1. monoclinic Rb2ThAg2Se4 (rubidium thorium silver selenide) (No. 12): MS0 calculated width of the largest electronic gap close to E_F 1.533 eV, calculated energy of the lowest unoccupied state relative to the highest occupied state 1.533 eV
2. orthorhombic CdSnO3 (cadmium tin oxide) (No. 62), substitutional tantalum on the tin site, 25% Ta doping: HSE06 calculated width of the largest electronic gap close to E_F 2.651 eV, calculated energy of the lowest unoccupied state relative to the highest occupied state 0.000 eV; vs measured: undoped CdSnO3 (Pnma): optical gap = 3.0 eV (at an unstated temperature)
3. tetragonal Cs3FeBr5 (cesium iron bromide) (No. 140), substitutional chlorine on the bromine site (next to 1 Fe), 1 out of 20: GGA-PBEsol (remark: doubtful) calculated width of the largest electronic gap close to E_F 1.538 eV
4. monoclinic Ga2Al5As7 (gallium aluminum arsenide) (No. 8): r²SCAN calculated width of the largest electronic gap close to E_F 1.784 eV, calculated energy of the lowest unoccupied state relative to the highest occupied state 1.784 eV
5. Th3P4-type Hf3N4, substitutional tungsten on the hafnium site, 1 out of 12: WC calculated width of the largest electronic gap close to E_F 0.427 eV, calculated energy of the lowest unoccupied state relative to the highest occupied state 0.000 eV; vs measured: undoped Hf3N4 (cubic Th3P4 type, I-43d): band gap = 1.8 eV (nearly direct; spectroscopy combined with theory, soft X-ray spectroscopy)
6. M-type LuTaO4 (No. 15), substitutional lanthanum on the lutetium site, 1 out of 4: r²SCAN calculated width of the largest electronic gap close to E_F 4.577 eV, calculated energy of the lowest unoccupied state relative to the highest occupied state 4.577 eV
7. monoclinic Ca3Ga2P4 (calcium gallium phosphide) (No. 15): HSE06 calculated width of the largest electronic gap close to E_F 1.677 eV, calculated energy of the lowest unoccupied state relative to the highest occupied state 1.677 eV
8. WZ InAs, substitutional palladium on the indium site, 5.56% Pd doping: CAM-B3LYP (remark: doubtful) calculated width of the largest electronic gap close to E_F 1.624 eV, calculated energy of the lowest unoccupied state relative to the highest occupied state 1.624 eV, total spin moment m_s of the cell 1 Bohr magnetons, max. atomic spin moment m_s 0.048 Bohr magnetons; vs measured: InAs (wurtzite, P63mc): band gap = 0.48 eV (nanostructure, 10 K, polarized photocurrent spectroscopy)
9. CuAlTe2 (I-42d), Mn substituting for Al, 1 in 10: r2SCANh (remark: doubtful: the step to a band edge, which was taken from another method's bands, may not hold here) calculated width of the largest electronic gap close to E_F 1.707 eV; vs measured: undoped CuAlTe2 (chalcopyrite, I-42d): band gap = 2.06 eV (300 K)
10. rhombohedral MnCN2 (No. 166), substitutional arsenic on the nitrogen site, 1 out of 16: HSE06 calculated width of the largest electronic gap close to E_F 2.506 eV, calculated energy of the lowest unoccupied state relative to the highest occupied state 2.506 eV, total spin moment m_s of the cell 0.000 Bohr magnetons, max. atomic spin moment m_s 4.460 Bohr magnetons; vs measured: undoped MnCN2 (R-3m): band gap = 3.4 eV (powder, 295 K, N K-edge X-ray emission and absorption)
11. tetragonal Cu2ZnGeTe4 (No. 121): HSE12s (remark: doubtful) calculated width of the largest electronic gap close to E_F 0.449 eV
12. rhombohedral CdAl4As4S (No. 160), substitutional zinc on the aluminum site (site 3 of 4), 1 out of 16: HSE06 calculated width of the largest electronic gap close to E_F 1.910 eV, calculated energy of the lowest unoccupied state relative to the highest occupied state 0.000 eV